Computed values

TiSnO4 (I-4m2) was studied in r2SCAN, where its lattice thermal conductivity κ⊥ (normal to c) at 300 K equals 14.01 W/(m K) and its c-axis κ_lat at 300 K equals 6.390 W/(m K). Within PBEsol, ordered Cd0.5Hg0.5Se (P3m1) ((4+4) SL) is found to have a lattice thermal conductivity κ⊥ (normal to c) at 300 K of 1.392 W/(m K). Within rev-vdW-DF2, r-BN (remark: doubtful: two programs disagree under rev-vdW-DF2) is found to have a lattice thermal conductivity κ⊥ (normal to c) at 300 K of 358.0 W/(m K) and a c-axis κ_lat at 300 K of 7.516 W/(m K). As measured, BN (P63/mmc) has a thermal conductivity of 420 W/(m K) (in the basal plane, 295 K, time-domain thermoreflectance). As measured, BN (hexagonal (α-BN), P63/mmc) has a thermal conductivity of 2.9 W/(m K) (along c). Within r2SCAN, hexagonal LiO (-0.8% biaxial strain parallel to (0001)) is found to have a lattice thermal conductivity κ⊥ (normal to c) at 300 K of 9.245 W/(m K). ordered ZnSe0.5S0.5 (P-4m2) ((2+2) SL) was studied in PBEsol, where its lattice thermal conductivity κ⊥ (normal to c) at 300 K equals 16.92 W/(m K), its c-axis κ_lat at 300 K equals 14.25 W/(m K) and its orientation-averaged phonon thermal conductivity at 300 K for isotopically pure material equals 16.75 W/(m K). Within r2SCAN, ordered Zn0.5Hg0.5Te (P-4m2) (remark: doubtful: two programs disagree under PBEsol) is found to have a lattice thermal conductivity κ⊥ (normal to c) at 300 K of 2.049 W/(m K). rhombohedral LaAlO3 (R-3c) (-1.2% uniaxial strain along [1-100]) was studied in r2SCAN (remark: doubtful: the cells may differ in a second way, such as a distortion that only some of them made, so their differences needn't come from the stated change), where its lattice thermal conductivity κ⊥ (normal to c) at 300 K equals 11.51 W/(m K) and its c-axis κ_lat at 300 K equals 11.08 W/(m K). Measurements on unstrained LaAlO3 (R-3c) find a thermal conductivity of 9 W/(m K) (295 K). Within r2SCAN, anatase (TiO2) (+0.8% axial strain in the [001] direction) (remark: doubtful: two programs disagree under PBEsol) is found to have a lattice thermal conductivity κ⊥ (normal to c) at 300 K of 11.62 W/(m K) and an orientation-averaged phonon thermal conductivity at 300 K for isotopically pure material of 10.12 W/(m K). Measurements on TiO2 (I41/amd) find a thermal conductivity of 13.9 W/(m K) (film, 345 nm, in the basal plane, 295 K, beam-offset time-domain thermoreflectance).